* CdPbRb4SnZn (#8): optB88-vdW (remark: doubtful: it includes the strain energy of another functional's geometry) formation energy -0.27 eV per atom
* SSeY (#47), 1/1 SL: MACE-MPA-0 (machine-learned potential) formation energy -1.62 eV per atom
* AuGeInSe4 (#82): PBEsol average volume per atom 25.1 Å³/atom
* CoCuF4 (#113), 2/2 SL: r2SCAN formation energy -2.05 eV per atom
* ordered LaNiSn0.5Si0.5N (#11), 2/2 SL: r2SCAN electronic density of states near the Fermi level (within about 0.4 eV) 0.406 states/eV per atom
* CuAu-ordered CuInS2 (P-4m2): PBEsol+D3(BJ) bulk modulus K 83 GPa; vs experimental value: CuInS2 (chalcopyrite, I-42d): bulk modulus = 71.1 GPa
* niobium(IV) sulfide (NbS2) (#186): GFN1-xTB (tight binding) electronic density of states near the Fermi level (within about 0.4 eV) 0.905 states/eV per atom
* Cd2ZnHgS4 (Pc), 2 + 2 superlattice: Stillinger-Weber (force field) average volume per atom 23.6 Å³/atom
* A15 Mo3Sn: HSE06 (remark: doubtful: it includes the strain energy of another functional's geometry) formation energy 0.06 eV per atom
* ordered Sn0.5Si0.5O2 (#88): HSE06 median ħω of optical transitions 12.37 eV
* CrTi5 (#189): LDA total magnetic moment per atom 0.32 μ_B/atom
* GdPd2Ru2Y (#44), 1/1 SL: r2SCAN calculated E_g 0.00 eV
* Y2NiRh (Pmma), 1 + 1 superlattice: rev-vdW-DF2 electronic density of states near the Fermi level (within about 0.4 eV) 0.540 states/eV per atom
* BaAgSb (P63/mmc): r2SCAN average volume per atom 31.8 Å³/atom; vs experimental value: volume = 30.99 Å³/atom (diffraction)
* Al5Co3GeRu3 (#65), 2/2 SL: MACE-MPA-0 (machine-learned potential) bulk modulus K 198 GPa
* MnVFeSi (F-43m), 1 + 1 superlattice: PBEsol (remark: not the ground state) electronic density of states near the Fermi level (within about 0.4 eV) 0.991 states/eV per atom, spin polarisation near the Fermi level -4.32 %, maximum site-projected spin moment 1.933 μ_B